DFT results

crystal & space group & case & theory & remark & cell volume per atom [Å^3/atom] & measured \\
\hline
ScB2N3 & Cm & +0.5% biaxial strain in the (001) plane & PBE & - & 8.9 & - \\
dhcp Pd & - & - & PBEsol & - & 14.6 & Pd (Fm-3m): volume = 14.75 Å³/atom (diffraction) \\
Ca$_2$SnPBr$_3$ & No. 123 & - & PET-OMat-S (machine-learned potential) & - & 30.0 & - \\
Hf$_2$NbGeO$_8$ & No. 12 & - & SevenNet-0 (machine-learned potential) & - & 10.9 & - \\
ordered Ge$_{0.5}$Sn$_{2.5}$N$_4$ & No. 216 & - & PBEsol & - & 12.7 & - \\
HfW$_3$C$_4$ & No. 215 & - & PET-OMAD-S (machine-learned potential) & - & 13.3 & - \\
SiC & No. 156 & - & Tersoff (force field) & - & 10.1 & SiC (R3m): volume = 10.33 Å³/atom (diffraction) \\
fluorite-type PtAl2 & Fm-3m & +1% biaxial strain in the (001) plane & PBEsol & - & 17.4 & unstrained PtAl2 (Fm-3m): volume = 17.20 Å³/atom (diffraction) \\
alpha-Ga2O3 & R-3c & +1% biaxial strain in the (0001) plane & PBEsol & - & 9.9 & unstrained Ga2O3 (C2/m): volume = 10.44 Å³/atom (273 K, diffraction) \\
alpha-GeTe & No. 160 & 2 GPa & SevenNet-l3i5 (machine-learned potential) & - & 26.6 & GeTe (Fm-3m) at ambient pressure: volume = 27.16 Å³/atom (diffraction) \\
ordered Hf$_{0.5}$Zr$_{0.5}$Se$_2$ & No. 12 & +1.5% equibiaxial strain in (100) & rev-vdW-DF2 & - & 26.0 & - \\
ordered Cd$_{0.5}$Hg$_{0.5}$Te & No. 156 & - & Stillinger-Weber (force field) & - & 33.8 & - \\
TlBiTe$_2$ & No. 166 & - & WC & - & 33.5 & - \\
PbZrO2Se & P4/mmm & at 12 GPa & PET-OMat-S (machine-learned potential) & - & 17.4 & - \\
Mg$_2$Pb & No. 225 & 4 GPa & EAM (force field) & - & 27.6 & Mg2Pb (Fm-3m) at ambient pressure: volume = 26.38 Å³/atom (293 K, diffraction) \\
CuAu-ordered InGaP2 & P-4m2 & -2% biaxial strain in the (001) plane & PET-OMat-S (machine-learned potential) & - & 23.0 & - \\
Sc4In2GaAlN8 & Cm & +4.5% uniaxial strain along [010] & MACE-MPA-0+D3(BJ) (machine-learned potential) & - & 11.3 & - \\
CuPt-ordered Ga2AsSb & R3m & - & PBE & - & 27.4 & - \\
NiVMoO$_7$ & No. 2 & - & PBE+U & - & 14.4 & - \\
Au$_2$In$_3$Sb & No. 160 & - & PET-OMAD-S (machine-learned potential) & - & 23.9 & - \\
ordered In$_{0.5}$Ga$_{0.5}$Te & No. 187 & +1.6% equibiaxial strain in (0001) & PET-OMAD-S+D3(BJ) (machine-learned potential) & - & 31.0 & - \\
Hg$_2$Ge & No. 225 & - & PBEsol & - & 23.8 & - \\
Bi$_4$AsO$_4$Br & No. 12 & -3% uniaxial strain parallel to [100] & SevenNet-0 (machine-learned potential) & - & 19.4 & - \\
antiperovskite Ti$_3$TlC & - & - & PBEsol & - & 14.9 & - \\
ordered W$_{0.25}$Mo$_{0.75}$S$_2$ & No. 25 & - & GFN1-xTB (tight binding) & doubtful: it relaxed to a cell whose proportions differ from the given one's by over 8% & 17.6 & - \\
ordered W$_{0.375}$Mo$_{0.625}$N & No. 187 & - & PBEsol & - & 9.9 & - \\
PbGeSSe & No. 25 & - & PET-OMat-S (machine-learned potential) & - & 26.7 & - \\
stannite Cu$_2$ZnGeTe$_4$ & - & 4 GPa & r2SCAN & - & 25.5 & - \\
ScInAl$_2$N$_4$ & No. 1 & 67% unlike-species pairs, P1 ordering & PET-MAD-S 1.6 (machine-learned potential) & - & 12.4 & - \\
TaVMoO8 & P1 & P1 order with 80% unlike pairs & r2SCAN+rVV10 & - & 13.2 & - \\
ScLuAl2O6 & I-42m & - & PBE & - & 9.8 & - \\
SnReS4 & P-6m2 & - & optB88-vdW & - & 20.8 & - \\